DFT results

HfGe (Pnma), (001) surface / DFT-r2SCAN / electron work function: 4.07 eV
tetragonal Mn2CaGe2 (001) surface (I4/mmm, #139) / DFT-r2SCAN / electron work function: 2.63 eV
orthorhombic Fe5Mn (010) surface (Amm2, #38) / DFT-r2SCAN / electron work function: 3.91 eV
Mg2Pt (I4/mcm), (110) surface / DFT-r2SCAN / electron work function: 3.47 eV
Pd2Al (Pnma), (001) surface / DFT-r2SCAN / electron work function: 4.56 eV
Ca3Zn3Ga2 (Cmcm), (021) surface / DFT-r2SCAN / electron work function: 3.01 eV
monoclinic AlAg3Mg (121) surface (P21/c, #14) / DFT-r2SCAN / electron work function: 4.24 eV
Sc3Ni2Si3 (Cmcm), (010) surface, no spin / DFT-r2SCAN / electron work function: 3.29 eV
hexagonal Nb5Ge3C (10-10) surface (P63/mcm, #193) / DFT-r2SCAN / electron work function: 4.68 eV
orthorhombic Cd2Au3K (201) surface (Cmcm, #63) / DFT-r2SCAN / electron work function: 3.82 eV
tetragonal Cu4BaAs3 (101) surface (P4/mmm, #123) / DFT-r2SCAN / electron work function: 4.33 eV
rhombohedral V2TiC2 (01-18) surface (R-3m, #166) / DFT-r2SCAN / electron work function: 3.94 eV
rhombohedral Hf2Te3 (10-11) surface (R-3, #148) / r2SCAN+rVV10 / electron work function: 4.14 eV
orthorhombic RhW (111) surface (Pmma, #51) / DFT-PBEsol / electron work function: 4.86 eV
tetragonal Ru3Hf5 (110) surface (P4/mmm, #123) / DFT-r2SCAN / electron work function: 4.19 eV
rhombohedral Sc3BiTe2 (01-12) surface (R-3m, #166) / r2SCAN+rVV10 / electron work function: 3.85 eV
Y5BeS4 (I4/m), (001) surface / DFT-r2SCAN / electron work function: 2.86 eV
tetragonal CuZr4P (111) surface (P4/mcc, #124) / DFT-r2SCAN / electron work function: 3.68 eV
CaTiAs2 (R-3m), (10-14) surface / DFT-r2SCAN / electron work function: 4.14 eV
orthorhombic In6La5Sr (100) surface (Immm, #71) / DFT-r2SCAN / electron work function: 3.37 eV
Nb (Im-3m), (211) surface / DFT-r2SCAN / electron work function: 3.81 eV; vs experiment: work function 4.45 eV ((211) face)
orthorhombic Cd3Pt2Ho2 (010) surface (Cmmm, #65) / DFT-r2SCAN / electron work function: 3.70 eV
orthorhombic Ta3HfSi2 (110) surface (Fmm2, #42) / DFT-r2SCAN / electron work function: 3.93 eV
hcp Mg (20-21) surface (P63/mmc, #194) / DFT-r2SCAN / electron work function: 3.74 eV; vs experiment: Mg (P63/mmc): work function 3.6 eV (thermionic or photoelectric)
monoclinic Ta25Ba4O40 (001) surface (P2/m, #10) / DFT-r2SCAN / electron work function: 4.21 eV
TiTa6Mo5 (Cmmm), (100) surface / r2SCAN+rVV10 / electron work function: 4.77 eV
orthorhombic ReW2Ti (114) surface (Immm, #71) / DFT-r2SCAN / electron work function: 4.33 eV
rhombohedral Th2SeI2 (0001) surface (R-3m, #166) / r2SCAN+D4 / electron work function: 3.28 eV
tetragonal In2La4O (112) surface (I4/mmm, #139) / DFT-PBEsol / electron work function: 3.30 eV
tetragonal Ru4TaSc3 (001) surface (I4/mmm, #139) / DFT-r2SCAN / electron work function: 2.76 eV
tetragonal In7Ba2Li (111) surface (P-4m2, #115) / r2SCAN+rVV10 / electron work function: 3.55 eV
cubic Fe12Mn17 (110) surface (I-43m, #217) / DFT-r2SCAN / electron work function: 4.13 eV